Computed values

Crystal; Space group; Case; experiment; Theory; Result
ErScO3; Pnma; -; -; PBE; "calculated density 7.03 g/cm³; formation energy with respect to competing phases 43 meV atom⁻¹"
iodargyrite (AgI); -; -; volume 34.03 Å³/atom (diffraction); r2SCAN; V/N 35.6 Å³/atom
La₃Ni₂Si₂B₁₂; I4/mmm, #139; -; -; r2SCAN; V/N 11.7 Å³/atom
B₄C; Cm, #8; -; B4C (R-3m): cohesive energy 3020 kJ/mol; diffusion Monte Carlo on cohesion (with LDA's fixed nodes); diffusion Monte Carlo cohesive energy 6.50 eV atom⁻¹
LiMnTiBr₆; C2, #5; -; -; r2SCAN+U+rVV10; formation energy per atom -1.45 eV atom⁻¹
KMnF4; P21/c; -; -; PBE; "calculated density 2.93 g/cm³; E_coh per atom 4.21 eV atom⁻¹"
YMgAl; R3̄m, #166; -; -; PBEsol; magnetic moment 0.00 Bohr magnetons per atom
CrSbO4; Cmmm; -; -; r2SCAN; V/N 10.8 Å³/atom
AcP; Fm-3m; -; -; r2SCAN; r2SCAN electronic dielectric constant 14.67
Ti₆RhIr; R3̄, #148; -; -; PBE; magnetic moment 0.00 Bohr magnetons per atom
raspite (PbWO₄); P2₁/c, #14; -; optical gap 3.75 eV (6 K, exciton band from reflectance with Kramers-Kronig analysis); r2SCAN; calculated E_gap 3.13 eV
SrMnGe; P4/nmm; -; -; r2SCAN; incompressibility 47 GPa
GdBiFe₂O₆; Pmc2₁, #26; -; -; r2SCAN+U; formation energy per atom -2.17 eV atom⁻¹
BaPb(CO3)2; Pm; -; -; a fit to the RPA's screening (on r2SCAN's bands); screening parameter 1.38 Å⁻¹
NaTlI₄; F222, #22; -; -; PBE; "calculated density 2.09 g/cm³; formation energy with respect to competing phases 63 meV atom⁻¹; E_coh per atom 1.98 eV atom⁻¹"
ordered Hg₂Br₀.₅Cl₀.₅; R3m, #160; start: r²SCAN; -; GW (G0W0 from r2SCAN); calculated E_gap 1.84 eV